First-principles data

Compound & Space group & Case & Method & Remark & Result & experiment \\
\hline
hexagonal Al$_2$Hf & P6/mmm, No. 191 & - & LAK & - & near-Fermi-level density of states (DOS, window half-width ≈ 0.4 eV) 0.447 states/eV per atom & - \\
monoclinic AgS$_2$Y & C2, No. 5 & - & vdW-DF-cx & - & formation energy per atom -1.57 eV per atom & - \\
hexagonal MnTe & P6$_3$mc, No. 186 & on the lattice of CdTe & DFT-HSE06 & - & largest atomic spin magnetic moment 4.758 Bohr magnetons & unstrained MnTe (hexagonal NiAs type, P63/mmc): ordered moment = 4.8 μB (for Mn, neutron diffraction) \\
rhombohedral Ba$_2$FN & R-3m, No. 166 & +0.8% biaxial strain in the (0001) plane & DFT-HSE06 & - & computed E$_g$ (direct) 1.855 eV & - \\
Sb2SnSe5 & P1 & -1.6% biaxial strain in the (001) plane & HSE06+D3(BJ) & - & computed E$_g$ (direct) 2.221 eV & - \\
monoclinic CdMg$_4$S$_2$Te$_3$ & Cm, No. 8 & - & PET-OMAD-S+D3(BJ) (machine-learned potential) & - & bulk modulus B 46 GPa & - \\
rhombohedral GeSi$_4$Sn$_3$ & R3m, No. 160 & +2% biaxial strain in the (0001) plane, other dimensions held & DFT-PBEsol & - & near-Fermi-level density of states (DOS, window half-width ≈ 0.2 eV) 0.168 states/eV per atom; mean in-plane normal stress in the tension-positive convention 2.541 GPa & - \\
monoclinic BrCl$_3$Fr$_6$H$_2$ & Cm, No. 8 & -1.5% biaxial strain in the (100) plane & DFT-r2SCAN & - & V/N 42.6 Å³/atom & - \\
α-OPb & P4/nmm, No. 129 & - & HISS & - & computed band-gap energy 2.15 eV & band gap = 1.96 eV (α, direct) \\
tetragonal PbTa$_2$ & I4/mmm, No. 139 & - & DFT-PBEsol & without LO-TO splitting & highest Γ-point phonon frequency 162 cm^-1 & - \\
tetragonal As$_2$Ir$_2$Sr & I4/mmm, No. 139 & - & TPSS & - & near-Fermi-level density of states (DOS, window half-width ≈ 0.2 eV) 0.423 states/eV per atom & - \\
orthorhombic O$_3$Sr & Aea2, No. 41 & - & optPBE-vdW & - & V/N 14.8 Å³/atom & - \\